Computed values

Hartree-Fock predicts that CuIn$_{2}$PSe$_{2}$ (I-4m2, #119) has a volume of 27.6 Å³/atom. r2SCAN+rVV10 gives ordered Fe$_{3}$Al$_{0.5}$Ga$_{0.5}$Ge$_{2}$ (Immm, #71) a volume of 14.4 Å³/atom. EAM (force field) gives ZrPd2Au (I4/mmm) (at 5 GPa) a volume of 17.3 Å³/atom. optPBE-vdW predicts that Pt2Co4AlGa5 (I4/mmm) has a volume of 13.1 Å³/atom. DFT-HSE06 gives NaAg$_{2}$ScCl$_{6}$ (R-3, #148) (under uniaxial strain of +1% in the [1-100] direction) a volume of 24.7 Å³/atom. DFT-HSE06 predicts that Ce$_{3}$AlN (Pm-3m, #221) (remark: doubtful) has a volume of 25.2 Å³/atom. DFT (LDA) predicts that ordered Cs$_{0.75}$K$_{0.25}$I (Cmmm, #65) has a volume of 47.3 Å³/atom. DFT-r2SCAN predicts that CsTlTaSI$_{5}$ (Imm2, #44) has a volume of 41.3 Å³/atom. DFT-PBEsol predicts that ordered Co$_{2}$Hf$_{0.5}$Zr$_{0.5}$Ge$_{2}$ (Cmmm, #65) has a volume of 14.1 Å³/atom. PET-OMat-S (machine-learned potential) predicts that wurtzite GaP (P6$_{3}$mc, #186) has a volume of 20.9 Å³/atom. As measured, GaP (F-43m) has a volume of 20.24 Å³/atom (diffraction). DFT-PBEsol gives fergusonite LaNbO$_{4}$ (C2/c, #15) a volume of 13.5 Å³/atom. When it is measured, the volume is 13.95 Å³/atom (diffraction). HSEsol gives Ta$_{5}$Ag (P2/m, #10) a volume of 17.5 Å³/atom. LAK predicts that ordered Hf$_{0.5}$Zr$_{0.5}$RuSb (P-4m2, #115) (under uniaxial strain of +1.2% in the [110] direction) has a volume of 21.7 Å³/atom. r2SCAN+rVV10 predicts that CaPb$_{2}$Br$_{6}$ (R-3m, #166) has a volume of 34.1 Å³/atom. SevenNet-l3i5 (machine-learned potential) gives HfYB$_{4}$ (Pmmm, #47) a volume of 10.9 Å³/atom. GFN1-xTB (tight binding) gives Ga2Al5P7 (Imm2) a volume of 21.7 Å³/atom. r2SCAN+D3(BJ)-ATM predicts that Cu$_{2}$HgSnSe$_{3}$Te (Cm, #8) (-0.5% biaxial strain parallel to (010)) has a volume of 25.5 Å³/atom. DFT-PBEsol gives Al$_{4}$CO$_{4}$ (Cmc2$_{1}$, #36) (under uniaxial strain of +0.75% in the [001] direction) a volume of 12.5 Å³/atom. In experiments on unstrained Al4CO4 (Cmc21), the volume is 12.46 Å³/atom (diffraction). r2SCAN+rVV10 predicts that HfZrS2Se2 (C2/m) has a volume of 24.2 Å³/atom. OFR2 gives Sc$_{2}$N (P6$_{3}$mc, #186) a volume of 15.8 Å³/atom. DFT-PBEsol gives CaInSnH (P3m1) a volume of 22.1 Å³/atom. DFT-r2SCAN gives Pt4Pd4ZnAg (C2/m) a volume of 15.1 Å³/atom. r2SCAN+D3(BJ)-ATM gives MgZn$_{4}$HgO$_{6}$ (C2, #5) a volume of 10.4 Å³/atom. MS-B86bl gives AlBNP (Pmm2, #25) a volume of 11.3 Å³/atom. rVV10 predicts that IBr$_{3}$ (P-1, #2) (at 2 gigapascals) has a volume of 31.4 Å³/atom. vdW-DF-cx gives Ba$_{2}$AuCuP$_{2}$ (P-6m2, #187) a volume of 23.9 Å³/atom. DFT-PBEsol predicts that NaLi$_{2}$BrI$_{2}$ (I4/mmm, #139) (at 3 gigapascals) has a volume of 23.3 Å³/atom. DFT-r2SCAN gives YVOSe$_{2}$ (C2/m, #12) (at 10 gigapascals) a volume of 16.5 Å³/atom. vdW-DF-cx gives HfZrSnC (P-3m1, #164) a volume of 17.5 Å³/atom. rev-vdW-DF2 gives SiP (P-3m1, #164) (-2% biaxial strain parallel to (0001)) a volume of 20.1 Å³/atom. As measured, unstrained SiP (Cmc21) has a volume of 20.64 Å³/atom (293 K, diffraction). DFT-r2SCAN predicts that rock-salt ZrC (Fm-3m) has a volume of 13.1 Å³/atom. In experiments on it, the volume is 12.98 Å³/atom (298 K, diffraction). r2SCAN+D3(BJ) gives ordered In$_{0.75}$Ga$_{0.25}$BiS (P1, #1) a volume of 29.4 Å³/atom.